Computed values

Q: What does LDA give for Ag1 Ti2 in I4/mmm (-1% [100] uniaxial strain) (remark: without LO-TO splitting)?
A: The highest zone-center phonon frequency is 294 cm-1.

Task: estimate the PBEsol result for Co1 Si2 Zr2 in C2/m (+0.8% [010] uniaxial strain) (remark: without LO-TO splitting).
Answer: highest zone-center phonon frequency 422 cm-1

Q: What does HSE06 give for As2 La1 Mg2 in P-3m1 (remark: without LO-TO splitting)?
A: The highest zone-center phonon frequency is 276 cm-1.

Task: estimate the PBEsol result for Au1 Ba2 Si1 in R3m (remark: without LO-TO splitting).
Answer: highest zone-center phonon frequency 237 cm-1

Task: estimate the HSE06 result for Cd3 Se2 Te3 Zn2 in Imm2 (+2% equibiaxial strain in (010), other strain components zero) (remark: without LO-TO splitting).
Answer: highest zone-center phonon frequency 190 cm-1

Task: estimate the r2SCAN result for M'-YTaO4 in P2/c (+1.5% shear strain between [010] and [100]) (remark: without LO-TO splitting).
Answer: highest zone-center phonon frequency 816 cm-1
In the lab, unstrained YTaO4 (M' (modified monoclinic), P2/c) shows a highest zone-centre phonon of 818 cm⁻¹ (powder, Raman-active modes only, Raman spectroscopy).

Task: estimate the PBEsol result for Al1 As3 Ga7 N5 in P3m1 (-4.5% equibiaxial strain in (0001), other strain components zero) (remark: without LO-TO splitting).
Answer: highest zone-center phonon frequency 644 cm-1

Q: What does r2SCAN give for Ga5 In1 P6 in R3 (remark: without LO-TO splitting)?
A: The highest zone-center phonon frequency is 385 cm-1.

Task: estimate the r2SCAN result for Cs3 Rb1 Te2 in P-4m2 (biaxially strained by +0.75% in the (001) plane) (remark: without LO-TO splitting).
Answer: highest zone-center phonon frequency 78 cm-1

Q: What does PET-OMAD-S (machine-learned potential) give for Rh2 Ta1 in Cmmm (+1.6% equibiaxial strain in (001), other strain components zero) (remark: without LO-TO splitting)?
A: The highest zone-center phonon frequency is 214 cm-1.

Q: What does HSE06 give for beta-BaZrF<sub>6</sub> (biaxially strained by +3% in the (001) plane) (remark: without LO-TO splitting)?
A: The highest zone-center phonon frequency is 553 cm-1.

Q: What does r²SCAN+D4 give for Na2SiSeO6 in R3 (+2.25% biaxial strain in the (11-20) plane) (remark: without LO-TO splitting)?
A: The highest zone-center phonon frequency is 776 cm-1.

Task: estimate the PBEsol result for ZrAg5Ga in P4/mmm (remark: without LO-TO splitting).
Answer: highest zone-center phonon frequency 194 cm-1

Q: What does r2SCAN give for Ag3 Bi1 O6 Tl2 in C2/m (biaxially strained by -0.8% in the (100) plane) (remark: without LO-TO splitting)?
A: The highest zone-center phonon frequency is 541 cm-1.

Q: What does r2SCAN give for Sb2 Y1 Zr1 in R-3m (remark: without LO-TO splitting)?
A: The highest zone-center phonon frequency is 196 cm-1.

Task: estimate the r2SCAN result for As1 Cu1 Ge1 Se1 in R3m (remark: without LO-TO splitting).
Answer: highest zone-center phonon frequency 287 cm-1

Task: estimate the r2SCAN result for Ag3 Te4 V1 in P-43m (biaxially strained by +2% in the (110) plane) (remark: without LO-TO splitting).
Answer: highest zone-center phonon frequency 262 cm-1

Q: What does PBEsol give for Si2 Ti1 V2 Zr1 in P4mm (remark: without LO-TO splitting)?
A: The highest zone-center phonon frequency is 408 cm-1.

Q: What does LDA give for RhBr3 in C2/m (at 2 GPa) (remark: without LO-TO splitting)?
A: The highest zone-center phonon frequency is 274 cm-1.

Q: What does r2SCAN give for Ge3 Se1 Te2 in P3m1 (biaxially strained by +2.4% in the (0001) plane) (remark: without LO-TO splitting)?
A: The highest zone-center phonon frequency is 182 cm-1.

Task: estimate the PET-OMAD-S (machine-learned potential) result for MgSiO3 post-perovskite in Cmcm (remark: without LO-TO splitting).
Answer: highest zone-center phonon frequency 800 cm-1
Measurements on MgSiO3 (R-3) find a highest zone-centre phonon of 802 cm⁻¹ (powder, 293 K, Raman spectroscopy).

Task: estimate the PBEsol result for CrB-type NbB in Cmcm (+3% biaxial strain in the (010) plane) (remark: without LO-TO splitting).
Answer: highest zone-center phonon frequency 547 cm-1

Task: estimate the LDA result for Br2 O2 Pb2 Zn1 in C2/m (remark: without LO-TO splitting).
Answer: highest zone-center phonon frequency 565 cm-1

Task: estimate the PET-OMat-S (machine-learned potential) result for half-Heusler MgPtSb (biaxially strained by -1% in the (110) plane) (remark: without LO-TO splitting).
Answer: highest zone-center phonon frequency 235 cm-1

Task: estimate the r2SCAN result for Sc3In2YN6 in P-3m1 (remark: without LO-TO splitting).
Answer: highest zone-center phonon frequency 634 cm-1

Task: estimate the PET-OMAD-S (machine-learned potential) result for Mg2Y3Sn in P-3m1 (remark: without LO-TO splitting).
Answer: highest zone-center phonon frequency 227 cm-1

Q: What does HSE06 give for Cd1 Hg1 Mg1 Se4 Zn1 in I-4 (remark: without LO-TO splitting)?
A: The highest zone-center phonon frequency is 272 cm-1.

Q: What does PET-OMat-S (machine-learned potential) give for Cd2 P3 Pb2 Sb1 in C2 (using the Cd<sub>2</sub>Sn<sub>2</sub>P<sub>3</sub>Sb cell parameters) (remark: without LO-TO splitting)?
A: The highest zone-center phonon frequency is 296 cm-1.

Q: What does r2SCAN give for delafossite YCuO2 in R-3m (remark: without LO-TO splitting)?
A: The highest zone-center phonon frequency is 678 cm-1.

Task: estimate the HSE06 result for C3 Ca2 in C2/m (remark: without LO-TO splitting).
Answer: highest zone-center phonon frequency 1688 cm-1

Q: What does PBEsol give for Hf1 O4 Sn1 in P2<sub>1</sub>/c (remark: without LO-TO splitting)?
A: The highest zone-center phonon frequency is 759 cm-1.

Task: estimate the EAM (force field) result for Al1 Mo5 in Cmmm (remark: without LO-TO splitting).
Answer: highest zone-center phonon frequency 301 cm-1